First-principles data

Q: What does r²SCAN give for Sc$_4$N$_3$ (Pm-3m)?
A: The volume is 13.0 Å³/atom.

Q: What does r²SCAN give for NaAu$_2$Tl (Pmma)?
A: The magnetic moment is 0.00 μB/atom.

Q: What does r2SCAN+rVV10 give for a (010)-oriented surface of HgZn$_2$ (Cmcm)?
A: The surface energy is 0.82 J/m2.

Q: What does r2SCAN+rVV10 give for InGeS3 (P-31m)?
A: The lattice thermal conductivity along a at 300 K by the Boltzmann equation in r2SCAN is 7.20 W/(m K), the lattice thermal conductivity along b at 300 K by the Boltzmann equation in r2SCAN is 7.20 W/(m K), the lattice thermal conductivity along c at 300 K by the Boltzmann equation in r2SCAN is 1.91 W/(m K), the free path beyond which half of the heat is carried at 300 K by the Boltzmann equation in r2SCAN is 67.7 nm, the mean lattice thermal conductivity with one isotope of each element at 300 K by the Boltzmann equation in r2SCAN is 5.47 W/(m K) and the share of the heat-carrying phonons' scattering that is by four-phonon collisions at 300 K by the Boltzmann equation in r2SCAN is 5.9 %.

Q: What does r²SCAN give for Sc$_4$TaN$_5$ (Immm)?
A: The volume is 11.1 Å³/atom.

Q: What does GGA-PBEsol give for a (01-18)-oriented surface of Zr$_3$B$_4$N (R-3m)?
A: The surface energy is 2.48 J/m2.

Q: What does r2SCAN+rVV10 give for WSb$_2$O$_8$ (Pc)?
A: The formation energy is -1.78 eV/atom.

Task: estimate the r²SCAN result for Ti$_3$Mn$_4$FeCo$_4$Ge$_4$ (R3m).
Answer: formation energy -0.28 eV/atom

Q: What does r2SCAN+rVV10 give for PrNdTe$_2$ (P4/mmm)?
A: The formation energy is -1.69 eV/atom.

Q: What does r²SCAN give for ScCo$_2$Sn (Fm-3m)?
A: The magnetic moment is 0.00 μB/atom.
When ScCo2Sn (Fm-3m) is measured, the saturation moment per atom is 0.255 μB (at 4.2 or 5 K).

Q: What does r²SCAN give for MgSc$_4$N$_4$ (I4/mmm)?
A: The volume is 12.5 Å³/atom.

Task: estimate the r2SCAN+D4 result for Hg$_9$Sc$_2$Ge$_4$F$_{24}$ (P-3).
Answer: density 7.27 g/cm³, energy above competing phases 12 meV/atom and states at Fermi level 0.06 per eV per atom

Task: estimate the r²SCAN result for MnS (P6$_3$/mmc).
Answer: largest atomic moment 4.24 μB, magnetisation 0.00 T and lead of parallel spins over the best other order -221 meV per magnetic atom
Measurements on MnS (α, Fm-3m) find an ordered moment of 5 μB (for Mn, low temperature, neutron diffraction).

Q: What does r²SCAN give for Li$_2$O (I4$_1$/amd)?
A: The volume is 10.7 Å³/atom.
Measurements on Li2O (Fm-3m) find a volume of 8.22 Å³/atom (diffraction).

Q: What does HSEsol give for GeSi$_2$Se$_6$ (C2/c)?
A: The formation energy is -0.39 eV/atom.

Task: estimate the HSE result for CuGaGeSiAs2P2 (P1).
Answer: calculated least direct gap 1.31 eV and density 4.56 g/cm³

Task: estimate the r²SCAN result for a (210)-oriented surface of Ru$_2$AlGe (Fm-3m).
Answer: work function 4.54 eV

Task: estimate the HSE result for HgAsP (P41212).
Answer: magnetic moment 0.00 μB/atom

Q: What does rev-vdW-DF2 give for ZrSe2 (R-3m)?
A: The formation energy is -1.35 eV/atom.

Q: What does r2SCAN+U give for NaGaMo$_3$O$_8$ (P6$_3$mc)?
A: The volume is 11.3 Å³/atom.

Q: What does r2SCAN+U give for CaCu$_3$O$_4$ (Pm-3n)?
A: The calculated Kane energy of the transition across the least direct gap is 0.00 eV, the calculated height of the onset of absorption above the band gap is 0.42 eV, the birefringence at 589 nm is 0.617 and the refractive index at 589 nm is 3.27.

Task: estimate the r²SCAN result for Ni3Ga2Ge (P6/mmm) (spin-orbit: if heavy).
Answer: resistivity at 300 K of a square wire 8 nm wide in r2SCAN, with any correction for spin-orbit coupling 10.7 μΩ cm

Q: What does r²SCAN give for MgCrCo$_2$P$_2$ (P2$_1$/m)?
A: The largest atomic moment is 2.81 μB, the magnetisation is 0.00 T, the size of the spin polarisation at Fermi level is 0.00 % and the lead of parallel spins over the best other order is -104 meV per magnetic atom.

Q: What does HSE give for SiAs$_2$O$_7$ (P6$_3$/m)?
A: The magnetic moment is 0.00 μB/atom.